Calculated properties

HSE06+D3 predicts that trigonal PoBiBr in P3m1, no. 156 (under uniaxial strain of +3% in the [11-20] direction) has a computed minimum direct band gap of 1.153 eV, a median photon energy hν for optical transitions of 3.830 eV, a strain energy of 3.113 meV per atom and a uniaxial stress (tension positive) of 1.146 GPa.
rVV10 gives monoclinic C6H10Se6 in C2, no. 5 (pressure: 6 GPa) a computed minimum direct band gap of 0.820 eV.
HSE06 gives orthorhombic Ga6AlN3As4 in Imm2, no. 44 (+1.12% shear, axes [010] and [001]) a computed minimum direct band gap of 0.417 eV.
HSE06 gives trigonal Hg3Zn3S4Se2 in P3m1, no. 156 (under uniaxial strain of +1.5% in the [11-20] direction) a computed minimum direct band gap of 0.694 eV, a strain energy of 0.929 meV per atom and a uniaxial stress (tension positive) of 0.877 GPa.
rev-vdW-DF2 predicts that rhombohedral Lu2S3 in R-3m, no. 166 (+2% (0001) biaxial strain, out-of-plane dimension fixed) has a computed minimum direct band gap of 2.513 eV.
DSH gives CaAg2C2O6 in P-3 a computed minimum direct band gap of 6.711 eV.
mBJ gives tetragonal Hg2GeTe4 in I-4, no. 82 (-3% isotropic strain within the (100) plane) a computed minimum direct band gap of 0.569 eV. Measurements on unstrained Hg2GeTe4 (I-4) find a band gap of 0.4 eV (polycrystal, Goldsmid-Sharp estimate from the measured Seebeck maximum).
LDA predicts that Bi4SeSTe4 in Pm has a computed minimum direct band gap of 0.506 eV.
r2SCAN gives trigonal MgPb3Sn2Se6 in P3m1, no. 156 (under uniaxial strain of -2% in the [11-20] direction) (remark: doubtful: the gap is so narrow that the bands may be crossed or inverted) a computed minimum direct band gap of 0.292 eV.
DD-r²SCANH gives tetragonal Na2UF8 in I4/mmm, no. 139 (+2.4% isotropic strain within the (001) plane) a computed minimum direct band gap of 8.393 eV.
PBE0 predicts that tetragonal SrZrO3 in I4/mcm, no. 140 has a computed minimum direct band gap of 6.103 eV.
r2SCAN gives rhombohedral In4Al3P3As4 in R3m, no. 160 (pressure: 4.5 GPa) a computed minimum direct band gap of 1.534 eV.